When AsNS2F6 in C2/m (at 1 GPa) is calculated with LDA, the calculated minimum direct band gap is 2.362 eV.
We ran r²SCAN50 on AlCsSeS in No. 40 (+1% strain applied along the [001] axis) and found that its calculated minimum direct band gap is 6.415 eV, its strain energy is 0.126 meV per atom and its axial stress under uniaxial loading (tensile positive) is 0.114 GPa.
We ran r²SCAN0 on ZnCd₃S₂Te₂ in No. 156 (P = 6 GPa) and found that its calculated minimum direct band gap is 1.970 eV.
When ordered Ga₀.₅Al₀.₅N in No. 160 (ε_biax = +1% in the (0001) plane) is calculated with HSE06, the calculated minimum direct band gap is 3.921 eV.
We ran BEEF-vdW on Se in No. 12 and found that its calculated minimum direct band gap is 1.188 eV. In experiments on Se (P3221), the smallest direct gap is 1.95 eV (at an unstated temperature).
We ran HSE06 on ordered Sn₀.₁₂₅Ge₀.₂₅Si₀.₆₂₅ in No. 160 and found that its calculated minimum direct band gap is 0.899 eV.
We ran rVV10 on FrBiF6 in R-3 and found that its calculated minimum direct band gap is 2.608 eV.
When H5NCl2 in Imm2 (at 2 GPa) is calculated with PBEsol+D3(BJ), the calculated minimum direct band gap is 5.896 eV.
When ZrSiO4 in I-4 (on the lattice of TiSiO4) is calculated with LDA, the calculated minimum direct band gap is 4.897 eV.
We ran PBEsol on ordered Mg₀.₂₅Cd₀.₇₅Te in No. 160 and found that its calculated minimum direct band gap is 0.928 eV.
We ran r2SCAN on Ga₂Cu₂STe₃ in No. 5 (+3.6% shear deformation between [100] and [010]) and found that its calculated minimum direct band gap is 0.729 eV.
We ran HSE06 on wurtzite ZnS (-1.5% strain applied along the [11̄00] axis) and found that its calculated minimum direct band gap is 3.412 eV. Experimentally, unstrained ZnS (2H, P63mc) has a band gap of 3.91 eV (2 K, gap at Gamma).